DFT results

Formula & Symmetry & Case & Theory & Remark & Calculated band gap [eV] & experiment \\
\hline
ZrOS & P3m1, No. 156 & - & HSE06+D3 & - & 2.4 & - \\
BaMg4GeAs2 & P6_3/mmc, No. 194 & - & HSE06 & - & 1.0 & - \\
GaAl2P3 & Cmc2_1, No. 36 & - & r2SCANh & - & 2.5 & - \\
Y6NiAl2 & Immm & - & r2SCAN & - & 0.0 & - \\
RbNi3O6 & C2/m, No. 12 & - & HSE06 & - & 2.2 & - \\
Ba2BeBiN & P21/m & no spin & r2SCAN+rVV10 & - & 0.9 & - \\
cubic Zr2C & - & - & rev-vdW-DF2 & - & 0.0 & - \\
IrAsS & Pca2_1, No. 29 & - & PBE & - & 1.4 & - \\
Ra2ZnWO6 & P6_3mc, No. 186 & - & HSE06 & - & 4.7 & - \\
SrLu2O4 & Cmcm, No. 63 & start: r²SCAN & GW (G₀W₀@r2SCAN) & - & 5.3 & - \\
YAu2 & Imma & - & r2SCAN & - & 0.0 & - \\
Ca2BeP2 & Ibam, No. 72 & start: r²SCAN & GW (G₀W₀@r2SCAN) & - & 1.9 & - \\
MgAuIn & F-43m, No. 216 & - & r2SCAN & - & 0.0 & - \\
BaCuScSe3 & Cmcm, No. 63 & - & HSE06 & - & 1.4 & - \\
RbClF2 & I4/mcm & - & r2SCAN+rVV10 & - & 3.7 & - \\
Mn2GeO6 & P4_2/mnm, No. 136 & - & r2SCAN+U & - & 1.1 & - \\
Hf2MnFe & P4/mmm, No. 123 & - & r2SCAN & - & 0.0 & - \\
AgCoNI3 & P-31m, No. 162 & - & r2SCAN+U+rVV10 & - & 1.1 & - \\
Li3Br2Cl & P-3m1 & - & r2SCAN & - & 5.9 & - \\
WO3 & R3c, No. 161 & - & r2SCAN+rVV10 & - & 2.8 & WO3 (phase not stated): band gap 2.8 eV (orthorhombic) \\
Li2MgGeO4 & P2/m, No. 10 & - & r2SCAN+rVV10 & - & 4.4 & Li2MgGeO4 (orthorhombic Pmn2_1, Pmn21): band gap 5.47 eV (powder, 300 K, diffuse reflectance spectroscopy) \\
ZrPd3 & Pm-3m, No. 221 & - & r2SCAN & - & 0.0 & - \\
monoclinic double perovskite Sr2LuTaO6 & - & - & HSE06 & - & 4.5 & - \\
Tm2MgO4 & Fd-3m, No. 227 & - & r2SCAN & 4f levels left out & 4.7 & - \\